Simulation summary

Ca1 Ga1 Sc1 Zn1 (space group F-43m); DFT (PBEsol); c44 53.30 GPa; Poisson's ratio ν_H in the Hill approximation 0.237; longitudinal sound velocity v_l (polycrystalline) 4.961 km/s; transverse acoustic velocity v_T in polycrystalline form 2.912 km/s; Debye temperature derived from elastic moduli 351.4 K
Mg2AlGaS5 (space group C2/m); TM; computed E_g 1.77 eV
Au6 Cu1 In2 (space group P42/mnm), (001) face, 4.0-Å-thick slab; hybrid DFT (HSE06) (remark: doubtful); WF 3.91 eV
Au1 Sn3 Sr2 Zn4 (space group P-4m2), V_Sr (q = 0) center, 30-atom host supercell; DFT (PBEsol); density of states within about 0.4 eV of the Fermi energy 0.352 states/eV per atom
As1 B1 In1 P1 (space group Pmm2), P_As (q = 0) center, 32-atom supercell, referenced to the pure elements; hybrid DFT (HSE06) (remark: doubtful: it includes the strain energy of another functional's geometry); formation energy E_f -0.21 eV
Al2 C2 Cr1 V3 (space group P3m1); DFT (PBEsol); atomic volume 11.5 A^3/atom
elpasolite K2NaCrF6, (110) face, 5.8-Å-thick slab; hybrid DFT (HSE06); net spin moment 0.30 μ_B/atom
PdNi2 (space group P-3m1), (0001) surface, 12.4 Å film; DFT (r2SCAN); WF 4.82 eV
Al2 La1 Pd1 Pt1 (space group P4/nmm); optB88-vdW; density of states within about 0.2 eV of the Fermi energy 0.720 states/eV per atom
Au3 Ba4 (space group C2/m); PBEsol+D3(BJ); density of states within about 0.4 eV of the Fermi energy 0.701 states/eV per atom
F6 K1 Rb2 Rh1 (space group Fm-3m); hybrid DFT (HSE06); cell parameter a 8.971 angstrom; vs lab value: a = 8.876 Å (diffraction)
Se3 Tl2 Zr1 (space group P21/m), (010) face, 4.0-Å-thick slab; DFT (r2SCAN); ionization potential 5.73 eV
Au3 Sb2 (space group Ibam), (010) face, 22.7-Å-thick slab; DFT (r2SCAN); density of states within about 0.2 eV of the Fermi energy 0.420 states/eV per atom
Mo3 S6 Se4 W2 (space group Cm), two-dimensional structure, N = 2 layers; optB88-vdW; ionization potential 5.38 eV
Cu2 F2 S1 Se1 Sr2 (space group P4mm), Mg_Cu center, on 1 of 8 sublattice sites; r2SCAN+rVV10; substitution energy 0.46 eV
Li1 Po2 Y1 (space group R-3m), V_Y (q = 0) center, 28-atom host supercell; DFT (r2SCAN); largest local magnetic moment (spin contribution) 0.094 Bohr magnetons
I6 Rb2 Ru1 (space group Fm-3m), (111) face, 19.1-Å-thick slab; r2SCAN+rVV10; WF 5.48 eV
Ga1 Ge1 Sn1 Y2 (space group P21/m); DFT (LDA); density of states within about 0.4 eV of the Fermi energy 0.542 states/eV per atom
rhombohedral beta-CuCNS, substitutional vanadium impurity at the Cu site, 6.25% V-doped; hybrid DFT (HSE06); computed gap between the highest occupied and lowest unoccupied levels 1.698 eV; total magnetic moment per cell 4 Bohr magnetons; largest local magnetic moment (spin contribution) 2.889 Bohr magnetons
As1 Pd8 Zn2 (space group Immm), (001) face, 19.7-Å-thick slab; r2SCAN+SOC (remark: doubtful: it includes the strain energy of another functional's geometry); specific surface energy 1.43 J/m²
La4 Sr1 Te5 (space group I4/mmm), V_Te (q = 0) center (next to 2 La and 4 Sr), 30-atom host supercell; DFT (PBEsol); density of states within about 0.4 eV of the Fermi energy 0.687 states/eV per atom
Bi2 Ga2 Hf3 Ni4 Ti1 (space group C2); hybrid DFT (HSE06); mean interatomic distance between hafnium and its 10 nearest neighbouring atoms 2.831 angstrom; mean interatomic distance between titanium and its 10 nearest neighbouring atoms 2.807 angstrom
Co1 Cu4 Pt5 (space group P4/mmm); DFT (r2SCAN); density of states within about 0.2 eV of the Fermi energy 0.731 states/eV per atom; degree of spin polarisation around E_F -18.93 %; Hill shear modulus 74.58 GPa; VRH Young's modulus 200.5 GPa; c11 352.9 GPa; c12 133.7 GPa
Ag1 Cu1 Zn2 (space group I-4m2), (100) face, 9.3-Å-thick slab; hybrid DFT (HSE06) (remark: doubtful); density of states within about 0.2 eV of the Fermi energy 0.275 states/eV per atom